Calculated properties

LaLuV2O8 in I-4m2, 1 + 1 superlattice by PET-MAD-S 1.6 (machine-learned potential) -> volume per atom 13.9 Å3/atom
FeCo2Pt2Pd3 in P4/nmm, #129, SL with (m, n) = (2, 2) by SOGGA -> volume per atom 13.2 Å3/atom
Ti2Ru3BiSb in R3m, #160, SL with (m, n) = (1, 1) by PBEsol -> volume per atom 17.0 Å3/atom
MnFeAl4 in P4/mmm, #123 by BEEF-vdW -> volume per atom 13.1 Å3/atom
Zr2MoWSe8 in Pm, #6, SL with (m, n) = (1, 1) by rVV10 -> volume per atom 23.2 Å3/atom
CoNiFe2 in Imm2, #44 by EAM (force field) -> volume per atom 11.3 Å3/atom
CaPtSi in P4/nmm by r2SCAN -> volume per atom 20.5 Å3/atom
ZrPdPtSiGe in C222, #21, SL with (m, n) = (2, 2) by r2SCAN -> volume per atom 16.6 Å3/atom
Ta3Ti3WIr5 in Cmmm, #65, SL with (m, n) = (2, 2) by r2SCAN -> volume per atom 15.5 Å3/atom
BaSrMgZnSi2 in Pm, #6, SL with (m, n) = (2, 2) by PET-OMAD-S (machine-learned potential) -> volume per atom 24.9 Å3/atom
VPd2Pt2 in P4/n, 2 + 2 superlattice by PBEsol -> volume per atom 14.4 Å3/atom
YLuTa2N4 in P-3m1, 1 + 1 superlattice by PBEsol -> volume per atom 11.6 Å3/atom
Ti2Ge in I4/mcm, #140 by PBEsol -> volume per atom 15.8 Å3/atom
Zn2STe in I-42d by r2SCAN -> volume per atom 23.7 Å3/atom
AgIn in Pnma by HSE06 -> volume per atom 21.2 Å3/atom
alpha-AgGaO2 in R-3m, #166 by r2SCAN -> volume per atom 12.0 Å3/atom [expt.: AgGaO2 (Pna21): volume 13.59 Å³/atom (293 K, diffraction)]